First-principles data

At the HSE06 level, LiO in P-62m (+3% uniaxial strain along [1-100], other dimensions held) shows a calculated E_gap of 4.14 eV. Experimentally, unstrained LiO (P63/mmc) has an optical gap of 3.0 eV (powder, 295 K, UV/Vis diffuse reflectance).
According to HSE06, GaBr₂I in P6₃/mmc has a calculated min. direct gap of 2.059 eV.
According to PET-OMAD-S (machine-learned potential), ordered TiPtSn₀.₅Si₀.₅ in P4̄m2 has a bulk modulus K of 156 GPa.
At the r2SCAN+D3(BJ) level, aluminium phosphide in P4₂/mnm shows a total energy per atom referenced to the zinc-blende (B3) structure of 78.97 meV atom⁻¹.
At the TASK level, ScSb₂S₄Br in C2/m shows a calculated E_gap of 2.02 eV.
At the PBEsol level, wurtzite ZnTe in P63mc (+2.25% shear strain between [0001] and [1-100]) shows a calculated min. direct gap of 1.246 eV. As measured, ZnTe (P63mc) has a band gap of 2.3 eV (nanostructure, micro-photoluminescence of single nanowires at room temperature).
According to PET-OMAD-S (machine-learned potential), β-bismuth tetratitanate (+1% uniaxial strain along [010], other dimensions held) has a softest optical mode frequency at q = 0 (negative if unstable) of -43.91 1/cm.
At the PBEsol level, CGe₂Si₇ in R3m shows a formation enthalpy of 0.24 eV per atom.
At the PBEsol level, Cs5F4Cl in C2/m (+3.38% shear strain between [100] and [010]) shows a softest optical mode frequency at q = 0 (negative if unstable) of 30.38 1/cm, a mean electronic dielectric constant ε∞ of 2.464 and an isotropically averaged refractive index n(λ → ∞) of 1.570.
At the LDA level, ordered BCl₁.₅I₁.₅ in P6̄ (remark: doubtful: it relaxed to a cell whose proportions differ from the given one's by over 8%) shows an elastic stiffness c13 of 7.02 GPa, an elastic stiffness c33 of 11.11 GPa, an elastic stiffness c44 of 3.19 GPa and an isotropic Poisson ratio (VRH) of 0.291.
At the HSE06 level, AuAgBi₄ in P4/mmm shows an atomic volume of 28.9 Å^3/atom.
According to LAK, Ga2AlNSb2 in Imm2 has an electronic density of states near the Fermi level (within about 0.2 eV) of 0.101 states/eV per atom.
At the PBEsol level, Mo3WN2 in Pmm2 (-1% uniaxial strain along [001]) shows a softest optical mode frequency at q = 0 (negative if unstable) of 134.2 1/cm.
At the PET-OMAD-S (machine-learned potential) level, Sr4AsP in Cmcm shows a formation enthalpy of -0.85 eV per atom.
According to PET-MAD-S 1.6 (machine-learned potential), 211 MAX phase vanadium aluminium carbide (+4.5% uniaxial strain along [1-100], other dimensions held) (remark: without LO-TO splitting) has a top zone-centre optical mode of 690 1/cm.
At the rev-vdW-DF2 level, ZrNbSi₂As₂ in P4mm shows a formation enthalpy of -0.68 eV per atom.
At the HSE06 level, Na3In2GaO6 in P-31m (-1% uniaxial strain along [0001]) shows a calculated E_gap of 3.85 eV.
According to MACE-MPA-0 (machine-learned potential), CaMgSeS in Amm2 (-1.2% uniaxial strain along [010]) has an E_strain of 0.676 meV atom⁻¹ and a uniaxial tensile stress (negative in compression) of -0.743 GPa.
At the r2SCAN level, gallium orthoniobate in C2/m shows an atomic volume of 12.4 Å^3/atom. Experiment gives GaNbO4 (C2) a volume of 12.59 Å³/atom (diffraction).
At the optB86b-vdW level, tantalum monoarsenide in P6̄2m shows an electronic density of states near the Fermi level (within about 0.2 eV) of 0.460 states/eV per atom.
At the PBEsol level, AgGaGeS4 in I-4 shows a harmonic mean of the directional hole effective masses of 1.412 m_0, an isotropic shear modulus μ (Hill approximation) of 19.74 GPa, an aggregate Young's modulus Y (VRH) of 50.66 GPa, an elastic stiffness c11 of 56.79 GPa and an elastic stiffness c12 of 21.49 GPa.
At the PET-OMAD-S (machine-learned potential) level, Rb2PdH6 in Fm-3m shows an atomic volume of 16.8 Å^3/atom.
According to optB88-vdW, Ta₄ZrNb in P2/m (remark: doubtful: it includes the strain energy of another functional's geometry) has a ΔH_mix relative to Ta₂Nb (I4/mmm) and Ta₂Zr (I4/mmm) of 26.77 meV atom⁻¹.
At the PBEsol level, ordered HgSn₀.₅Si₀.₅As₂ in I4̄2m shows a softest optical mode frequency at q = 0 (negative if unstable) of 14.17 1/cm.
At the PBEsol level, CaGaAsO in P63mc (on the lattice of CaAlAsO) shows a calculated min. direct gap of 1.719 eV.
At the HISS level, C49 zirconium disilicide (-3% biaxial strain in the (001) plane) shows a calculated E_gap of 0.00 eV. When unstrained ZrSi2 (Cmcm) is measured, the band gap is 0 eV (metallic, no gap).
According to r2SCAN+D3(BJ), Lu₃ScC₂F₄ in Cm has a mean separation ⟨d⟩ between scandium and its 6 closest neighbors of 2.274 Å and a mean separation ⟨d⟩ between lutetium and its 6 closest neighbors of 2.334 Å.
According to LDA, CaZnSi₂ in R3̄m (on the lattice of CaZnGa2) has an electronic density of states near the Fermi level (within about 0.2 eV) of 0.389 states/eV per atom and an average vF of 6.731 10⁵ m/s.
According to PBEsol, V₂Pd in P4/nmm has an elastic stiffness c33 of 254.0 GPa, an elastic stiffness c44 of 50.34 GPa, an isotropic Poisson ratio (VRH) of 0.372, a polycrystalline P-wave velocity of 5.684 km/s, an isotropic aggregate VS of 2.567 km/s and a Debye temperature ΘD from the average sound velocity of 361.9 K.
According to HSE06, Sn4SiGe3 in P3m1 has an atomic volume of 28.3 Å^3/atom.
At the r2SCAN level, La₅LuBi₂O₆ in Cm shows a formation enthalpy of -2.98 eV per atom.
According to HSE06, TiZn2Si in P4/mmm (-1% biaxial strain in the (001) plane) has an electronic density of states near the Fermi level (within about 0.2 eV) of 0.211 states/eV per atom, an average vF of 8.352 10⁵ m/s, an E_strain of 2.633 meV atom⁻¹ and an average in-plane stress (tensile positive) of -3.011 GPa.